DFT results

With r²SCAN+U, we obtain for O3-FeLiO₂ a mass density of 4.62 g/cc and an energy relative to the most stable decomposition products of 567 meV/atom. As measured, FeLiO2 (cubic, Fm-3m) has a density of 4.368 g/cm³ (single crystal).
Calculations on triclinic VNaTeO₆ (space group P1) (spin-restricted) with DFT (r2SCAN) yield a formation energy of -1.8 eV per atom.
Calculations on monoclinic Rb₃TaMn₂As₄ (rubidium tantalum manganese arsenide) (space group Cm) with r²SCAN+rVV10 yield a magnetization M of 0.0 μ_B/atom.
With r²SCAN+rVV10, we obtain for rhombohedral K₃Ag₃Sb₂ (potassium silver antimonide) (space group R3̄m) a magnetization M of 0.0 μ_B/atom.
With DFT (r2SCAN), we obtain for tetragonal Sr₄Fe₄O₁₁ (strontium iron oxide) (space group I4/mmm) a mass density of 5.43 g/cc, an energy relative to the most stable decomposition products of 8 meV/atom and a crystal binding energy relative to isolated atoms of 5.34 eV per atom.
Calculations on Chevrel phase Mo₆LiSe₈ with DFT (r2SCAN) (remark: the magnetic order is undecided) yield a magnetization M of 0.0 μ_B/atom.
Calculations on SrCdO2 (space group R-3m) with an optimally tuned hybrid (PBE-based, with a spin-orbit correction) yield a theoretical energy difference ΔE_g between the smallest direct and fundamental band gaps using the optimally tuned (OT) hybrid of 0.47 eV.
With DFT (r2SCAN), we obtain for tetragonal RbAg₂BaTe₄ (rubidium silver barium telluride) (space group I4mm) a mass density of 6.02 g/cc, an energy relative to the most stable decomposition products of -2 meV/atom, a crystal binding energy relative to isolated atoms of 3.07 eV per atom and a density of states at the Fermi energy of 0.25 per eV per atom.
With DFT (r2SCAN), we obtain for rhombohedral Ag₂PbWO₆ (silver lead tungsten oxide) (space group R3) a magnetization M of 0.0 μ_B/atom.
Calculations on tetragonal LiNiO₂ (lithium nickel oxide) (space group I4₁/amd) with r²SCAN+U yield a magnetization M of 0.2 μ_B/atom.
With r²SCAN+U, we obtain for rhombohedral KBiFe₂O₅ (potassium bismuth iron oxide) (space group R3) a mass density of 5.35 g/cc and an energy relative to the most stable decomposition products of 70 meV/atom.
Calculations on rhombohedral CuCl₉ (copper chloride) (space group R3̄) with DFT (PBE) yield a mass density of 1.77 g/cc and a crystal binding energy relative to isolated atoms of 1.77 eV per atom.
Calculations on tetragonal SrAu₃Ge (strontium gold germanide) (space group P4/nmm) with DFT (r2SCAN) yield a V/N of 22 Å³/atom. Experiment gives SrAu3Ge (P4/nmm) a volume of 21.63 Å³/atom (295 K, diffraction).
With r²SCAN+D3, we obtain for YOI (space group P4/nmm) a V/N of 24 Å³/atom.
Calculations on hexagonal Mn-Be compound MnBe (space group P6₃/mmc) with DFT (r2SCAN) yield a formation energy of 0.0 eV per atom.
With DFT (r2SCAN), we obtain for C40 MoSi₂ a mass density of 6.33 g/cc, an energy relative to the most stable decomposition products of 30 meV/atom and a crystal binding energy relative to isolated atoms of 5.43 eV per atom. Measurements on it find a density of 6.29 g/cm³ (C40, hexagonal, X-ray).
Calculations on La2Ga3Si (space group P6/mmm) with DFT (r2SCAN) yield a V/N of 23 Å³/atom.
Calculations on rhombohedral CaAl₂O₇B₂ (space group R32) with hybrid DFT (HSE06) yield a theoretical energy gap of 6.5 eV.
Calculations on hexagonal Fe₂BS (space group P6₃/mmc) with DFT (r2SCAN) yield a maximum magnetic moment on an individual atom of 2.36 μ_B, a μ_0M of 0.00 T, a magnitude of the spin polarization at the Fermi level of 0.0 % and an energy change from FM to the most stable non-FM ordering of -5 meV per magnetic atom.
With DFT (r2SCAN), we obtain for monoclinic Li₄RhOsO₆ (lithium rhodium osmium oxide) (space group C2) a magnetization M of 0.0 μ_B/atom.
With r²SCAN+U, we obtain for monoclinic LaCrO₄ (lanthanum chromium oxide) (space group P2₁/c) a theoretical minimum direct energy gap of 0.64 eV.
With DFT (PBE), we obtain for hexagonal Hg₃AsS₄Cl (space group P6₃mc) a magnetization M of 0.0 μ_B/atom.
With DFT (r2SCAN), we obtain for KAuTe (space group P63/mmc) a magnetization M of 0.0 μ_B/atom.
Calculations on orthorhombic KFeCl₃ (potassium iron chloride) (space group Pnma) with r²SCAN+rVV10 yield a V/N of 23 Å³/atom. In experiments on it, the volume is 23.71 Å³/atom (diffraction).
Calculations on orthorhombic Mg-Pd-Au compound MgPdAu (space group Pnma) with DFT (r2SCAN) yield a V/N of 16 Å³/atom.
With r²SCAN+U, we obtain for rhombohedral SrMnF₆ (strontium manganese fluoride) (space group R3̄m) a theoretical minimum direct energy gap of 3.62 eV.
With r²SCAN+rVV10, we obtain for hexagonal Y-Mn-Cu compound Y₂Mn₃Cu (space group P6₃/mmc) a maximum magnetic moment on an individual atom of 3.75 μ_B, a μ_0M of 0.36 T, a magnitude of the spin polarization at the Fermi level of 1 % and an energy change from FM to the most stable non-FM ordering of -98.8 meV per magnetic atom.
With r²SCAN+rVV10, we obtain for rhombohedral Na₅Ag₂Cl₇ (sodium silver chloride) (space group R3̄m) a V/N of 21 Å³/atom.
With evGW0 from PBE, we obtain for orthorhombic NaZnP (sodium zinc phosphide) (space group Pnma) a minimum vertical QP gap in eigenvalue-only self-consistent GW with fixed W (evGW0) of 1.88 eV.
With DFT (r2SCAN), we obtain for KBaF3 (space group R3c) a magnetization M of 0.0 μ_B/atom.
Calculations on monoclinic Ga₂Fe₂SiN₅ (space group C2) with DFT (r2SCAN) yield a maximum magnetic moment on an individual atom of 3.20 μ_B, a μ_0M of 0.00 T, a magnitude of the spin polarization at the Fermi level of 0.0 % and an energy change from FM to the most stable non-FM ordering of -195 meV per magnetic atom.
With the learned potential PET-OMATPES, at its own relaxed structure and not DFT's, we obtain for UNi (space group Fd-3m) an average atomic volume at the MLIP-relaxed geometry of 15.50 Å³/atom, a formation energy after relaxation with a machine-learned potential only of -0.204 eV per atom and an energy above the convex hull after relaxation with a machine-learned potential alone of -24 meV/atom.